Simulation summary

magnesium zinc oxide MgZn2O3 (space group P3m1, trigonal), biaxially strained by +1.5% in the (0001) plane by PET-OMat-S+D3(BJ) (machine-learned potential) => volume 12.3 Å^3/atom
MoWNb2S4Se4 (space group Pmm2, orthorhombic) by GFN1-xTB (tight binding) (remark: doubtful: it relaxed to a cell whose proportions differ from the given one's by over 8%) => volume 17.5 Å^3/atom
BaHfAs2O8 (space group C2/m) by PBEsol => volume 15.8 Å^3/atom
defect chalcopyrite ZnGa2S4 (space group I-4) by PBEsol+D3 => volume 20.0 Å^3/atom
yttrium scandium copper telluride YScCu2Te4 (space group P2/m, monoclinic) by HSE06 => volume 27.7 Å^3/atom
calcium lanthanum oxide Ca2LaO3 (space group P-3m1, trigonal) by MACE-MPA-0 (machine-learned potential) => volume 15.4 Å^3/atom
Zr2CS (space group R3m, rhombohedral) by SCAN => volume 15.4 Å^3/atom; vs measured: Zr2CS (P63/mmc): volume = 15.12 Å³/atom (diffraction)
copper bismuth telluride Cu3BiTe4 (space group I4/mmm, tetragonal) by r2SCAN+SOC => volume 24.5 Å^3/atom
Z-phase TaCrN (space group P4/nmm, tetragonal) by r²SCAN => volume 11.0 Å^3/atom
intermetallic PtNi2Co3 (space group P4/mmm, tetragonal) by r²SCAN => volume 11.7 Å^3/atom
Al8P3As4Sb (space group Pm, monoclinic) by PBEsol0 => volume 22.3 Å^3/atom
intermetallic PtSn (space group Pnma, orthorhombic) by MACE-MPA-0 (machine-learned potential) => volume 20.1 Å^3/atom; vs measured: PtSn (P63/mmc): volume = 19.78 Å³/atom (diffraction)